GGA-PBEsol gives MnFeGe4 (I422) a density of states within about 0.2 eV of the Fermi level of 0.536 states/eV per atom, a spin polarisation near the Fermi level of -22.32 % and a largest spin moment on one atom of 1.346 μB. Experiment gives NaAlSi (P4/nmm) a volume of 21.03 Å³/atom (diffraction). vdW-DF-cx gives sodium aluminum silicide (NaAlSi) (P4/nmm) a volume of 21 Å³ per atom. GGA-PBEsol predicts that lanthanum titanium iron silicide (LaTiFe₄Si₄) (C2/m) has a density of states within about 0.2 eV of the Fermi level of 0.947 states/eV per atom, a spin polarisation near the Fermi level of -11.35 % and a largest spin moment on one atom of 0.120 μB. GGA-PBEsol predicts that Ca2ZrSnO6 (P4/mmm) has a volume of 13 Å³ per atom.